Calculated properties

When a H_i[0] center in InN7Sc6 (R-3) (28-site supercell, all Δμ = 0 relative to the elemental phases) is calculated with DFT-r2SCAN, the formation energy E_f is 1.46 eV. When Cr3Pt2Au3 (Cmmm) is calculated with DFT-r2SCAN (remark: not the ground state), the bulk elastic modulus is 157 GPa. We ran N12-SX on a film with its surfaces parallel to the (100) planes of AgMgRbTe2 (about 9 Å thick, with selenium in place of the outermost tellurium) and found that its electron affinity χ is 2.23 eV. We ran DFT-PBEsol on a film with its surfaces parallel to the (100) planes of Co4MnNi4 (roughly 11 angstroms thick, using the ordered phase's crystallographic axes) and found that its electron work function is 4.57 eV. We ran HISS on B4V3(010) (Immm) (d_slab = 4.5 Å) (remark: doubtful: it includes the strain energy of another functional's geometry) and found that its surface energy per unit area is 4.66 J/m^2. When a Va_Ag[0] center (site 3 of 5) in Ag5Al4Cu (Pm) (40-site supercell, all Δμ = 0 relative to the elemental phases) is calculated with DFT-r2SCAN, the formation energy E_f is 0.41 eV. When InS (I4/mcm) is calculated with r2SCAN-L, the mean atomic volume is 25.6 Å³/atom. Experimentally, InS (Pnnm) has a volume of 23.29 Å³/atom (diffraction). We ran MACE-MPA-0 (machine-learned potential) on Cd2Mg2S3Te (R3m) and found that its G_H is 14.99 GPa, its E_VRH is 40.54 GPa, its C11 is 69.53 GPa, its C12 is 34.26 GPa, its C13 is 30.95 GPa and its C33 is 80.25 GPa. We ran MACE-MPA-0 (machine-learned potential) on perovskite GdO3V(100) (d_slab = 11.2 Å) (remark: not the ground state) and found that its surface energy per unit area is 1.28 J/m^2. When Ti2TaNbC4 (I4/mmm) is calculated with DFT-r2SCAN, the length of lattice vector a is 4.409 angstrom and the length of lattice vector c is 8.802 angstrom. We ran DFT-HSE06 on BiLi12O16Ta3 (R3m) and found that its m_e* is 1.77 m₀. We ran MACE-MPA-0 (machine-learned potential) on a neutral Pt vacancy (9-fold site) in Ca3Pt4Si2 (C2/m) (27-atom cell, from the pure elements) (remark: doubtful: it relaxed to a cell whose proportions differ from the given one's by over 8%) and found that its formation energy E_f is 1.91 eV. When BaCa2Fe2O9Ru (P3m1) is calculated with OFR2, the calculated E_gap is 0.00 eV. We ran DFT-HSE06 on the (010) surface of HfRhAs (Pnma) (7.8 Å film) (remark: doubtful: it includes the strain energy of another functional's geometry) and found that its surface energy per unit area is 2.08 J/m^2. When an As_P[0] center (site 4 of 5) in Al4AsIn2P5 (P3m1) (48-atom supercell) is calculated with DFT-PBEsol, the calculated widest DOS gap near the Fermi level E_F is 1.284 eV and the calculated E_LUMO − E_HOMO is 1.284 eV. We ran DFT-PBEsol on a neutral Se-on-Ag antisite in SrYAgSe3 (C2/m) (36-atom cell, from the pure elements) (remark: doubtful) and found that its formation energy E_f is 1.17 eV. When Co2NbSc(110) (P4/mmm) (d_slab = 6.4 Å) is calculated with DFT-PBEsol, the electron work function is 3.94 eV. When Be4CdTe5 (I-4m2) is calculated with N12, the hole effective mass m_h* harmonically averaged over directions is 0.320 m₀. We ran DFT-HSE06 on YAgSe2 (P-3m1) and found that its calculated E_gap is 2.00 eV. We ran DFT-r2SCAN on Al6AuPd5 (P2/m) and found that its electronic density of states near the Fermi level (within about 0.4 eV) is 0.260 states/eV per atom. When Al substituting for Si in Y3Si2 (P4/mbm) (25% Al) is calculated with MS-PBEl, the electronic density of states near the Fermi level (within about 0.4 eV) is 0.789 states/eV per atom. When an atomically thin sheet of lead cyanamide (Pnma) (2L) is calculated with DFT (LDA), the electron affinity χ is 2.84 eV. We ran r2SCAN+SOC on CaIr2Zr (P4/mmm) and found that its mean atomic volume is 18.8 Å³/atom. When In substituting for Si in Ca2Pt6Si3 (P31m) (1 in 9) is calculated with DFT-PBEsol, the electronic density of states near the Fermi level (within about 0.4 eV) is 0.393 states/eV per atom.